Computed values

formula & space group & method & remark & result & measured \\
\hline
TiTaRu₂ intermetallic & P6̄m2 & r²SCAN & - & volumetric mass density 11.68 g/cm3; average distance from each atom to its closest neighbor 2.627 Å; cell parameter a 2.924 Å; cell length c 8.273 Å; avg. NN distance at the Ru site (12 neighbors) 2.797 Å & - \\
GaBPSb & P3m1 & LDA & - & E_f -0.03 eV atom⁻¹ & - \\
antifluorite Li2S & Fm-3m & rev-vdW-DF2 & without LO-TO splitting & highest-frequency Γ mode without LO–TO splitting 382 1/cm & highest zone-centre phonon 373 cm⁻¹ (powder, Raman spectroscopy) \\
hafnium palladium silicide HfPdSi & F4̄3m & GW (G0W0@PBE) & - & calculated minimum direct band gap 2.046 eV & - \\